Computed values

monoclinic Co₃Y₂Si₅ (C2/c); DFT-PBE; maximum atom-resolved spin moment: 0.320 μB
orthorhombic TaTi₃O₈ (Immm); DFT-r2SCAN; maximum atom-resolved spin moment: 0.349 μB
trigonal NiZnRb₂Cl₆ (P3̄m1); rSCAN; maximum atom-resolved spin moment: 1.568 μB
monoclinic CuCo (C2/m), uniaxial [100] strain of -0.8%; DFT-PBE; maximum atom-resolved spin moment: 1.593 μB; strain energy: 0.102 meV atom⁻¹; axial stress under uniaxial loading (tensile positive): -0.815 GPa
MnCo3PbGa3 (R3), +1% biaxial strain in the (0001) plane; DFT-PBEsol; maximum atom-resolved spin moment: 3.032 μB; strain energy: 1.143 meV atom⁻¹; average in-plane stress (σxx + σyy)/2 (tensile > 0): 1.150 GPa
cubic BiFeSr₂O₆ (Fm3̄m); DFT-r2SCAN (remark: not the ground state); maximum atom-resolved spin moment: 2.942 μB
NiBr₂, nanosheet; TPSS; maximum atom-resolved spin moment: 1.432 μB
tetragonal Ga₄Eu (I4/mmm), ε_biax = +4.5% in the (001) plane; LDA (VWN); maximum atom-resolved spin moment: 6.746 μB
orthorhombic Ga₇Zn₂Eu₅ (Cmcm); PBE+U; maximum atom-resolved spin moment: 6.750 μB
rhombohedral AlFeBi₂O₆ (R3), ε = +3% along [0001], all other strain components zero; PW91; maximum atom-resolved spin moment: 3.878 μB
cubic GaMo₄Se₈ (F4̄3m); DFT-HSE06; maximum atom-resolved spin moment: 0.195 μB
MnBiSbTe4, sheet; LAK; maximum atom-resolved spin moment: 4.292 μB
hexagonal CdCo₆P₄ (P6̄m2); DFT-PBE; maximum atom-resolved spin moment: 0.000 μB
monoclinic IrLi₂O₃ (C2/m), ε = +3% along [001], all other strain components zero; DFT-PBEsol; maximum atom-resolved spin moment: 0.549 μB; strain energy: 1.568 meV atom⁻¹; axial stress under uniaxial loading (tensile positive): 1.679 GPa; vs experimental value: IrLi2O3 (Fddd): ordered moment = 0.47 μB (for Ir, for a moment that rotates on an ellipse, at 5.6 K, by neutron diffraction, on a powder)
eskolaite (Cr₂O₃), uniaxial [112̄0] strain of +2.25%; DFT-r2SCAN; maximum atom-resolved spin moment: 2.301 μB; vs experimental value: unstrained Cr2O3 (R-3c): ordered moment = 2.8 μB (for Cr, 4.2 K)
O3-CrNaO₂ (R3̄m), uniaxial [11̄00] strain of -2%; DFT-PBEsol (remark: not the ground state); maximum atom-resolved spin moment: 2.821 μB; strain energy: 3.495 meV atom⁻¹; axial stress under uniaxial loading (tensile positive): -5.441 GPa
monoclinic VNb₂Mg₂O₈ (C2/c); PBE+U; maximum atom-resolved spin moment: 2.620 μB
Nb3VSe4Te4 (P3m1); DFT-PBEsol; maximum atom-resolved spin moment: 0.751 μB
Fe6TeSe5 (R3), at 2 GPa; DFT-r2SCAN; maximum atom-resolved spin moment: 3.177 μB
Fe2HgF6 (P42/mnm); DFT-r2SCAN; maximum atom-resolved spin moment: 3.750 μB
GdBi3Fe4O12 (Pm); PBE+U; maximum atom-resolved spin moment: 6.840 μB
VCl₃, nanosheet; LDA+U (remark: not the ground state); maximum atom-resolved spin moment: 1.953 μB
Bi2Ni2Al2O9 (Pbam); DFT-r2SCAN; maximum atom-resolved spin moment: 0.930 μB
rhombohedral VCo₃CaO₈ (R3̄m); PBE+U; maximum atom-resolved spin moment: 0.000 μB